First-principles data

We ran PBEsol on ordered Ta0.5Nb0.5Al3 (space group Cmmm) ((010) biaxial strain, ε_∥ = -2.25%, ε_⊥ = 0) (remark: without LO-TO splitting) and found that its highest phonon wavenumber at q = 0 (without LO–TO splitting) is 434 cm-1.
When Cd2AgSn2 (space group I41/amd) is calculated with SevenNet-0 (machine-learned potential) (remark: without LO-TO splitting), the highest phonon wavenumber at q = 0 (without LO–TO splitting) is 121 cm-1.
We ran PBE on MgO (space group Fm-3m) (at 5 GPa) (remark: without LO-TO splitting) and found that its highest phonon wavenumber at q = 0 (without LO–TO splitting) is 401 cm-1. Experiment gives MgO (rocksalt, Fm-3m) at ambient pressure a highest zone-centre phonon of 401 cm⁻¹ (powder, IR absorption).
We ran MACE-MPA-0 (machine-learned potential) on Rh2S3 (space group R-3c) (at 6 GPa) (remark: without LO-TO splitting) and found that its highest phonon wavenumber at q = 0 (without LO–TO splitting) is 341 cm-1.
When ordered In0.5Ga0.5N (space group P3m1) (-1% equibiaxial strain in (0001)) is calculated with PBEsol (remark: without LO-TO splitting), the highest phonon wavenumber at q = 0 (without LO–TO splitting) is 656 cm-1.
When BiGaIn2O6 (space group R3) is calculated with r2SCAN (remark: without LO-TO splitting), the highest phonon wavenumber at q = 0 (without LO–TO splitting) is 606 cm-1.
When In2PAs (space group P-4m2) (+3% biaxial strain in the (001) plane) is calculated with GFN1-xTB (tight binding) (remark: without LO-TO splitting), the highest phonon wavenumber at q = 0 (without LO–TO splitting) is 317 cm-1.
When MgSn3O4 (space group Cm) is calculated with PBE (remark: without LO-TO splitting), the highest phonon wavenumber at q = 0 (without LO–TO splitting) is 575 cm-1.
When ordered Mg0.5Cd0.5Sn0.5Ge0.5O3 (space group R3) is calculated with SevenNet-l3i5 (machine-learned potential) (remark: without LO-TO splitting), the highest phonon wavenumber at q = 0 (without LO–TO splitting) is 626 cm-1.
We ran PBEsol on CrN2Nb (space group P4/mmm) (remark: without LO-TO splitting) and found that its highest phonon wavenumber at q = 0 (without LO–TO splitting) is 542 cm-1.
When MgHgTe2 (space group R3m) is calculated with BLYP (remark: without LO-TO splitting), the highest phonon wavenumber at q = 0 (without LO–TO splitting) is 220 cm-1.
We ran PBE on SiGe (space group P-6m2) (-1.6% uniaxial strain along [11-20]) (remark: without LO-TO splitting) and found that its highest phonon wavenumber at q = 0 (without LO–TO splitting) is 476 cm-1. In experiments on Si0.5Ge0.5 (diamond-type random alloy, Fd-3m), the highest zone-centre phonon is 490 cm⁻¹ (film, 300 K, Raman scattering).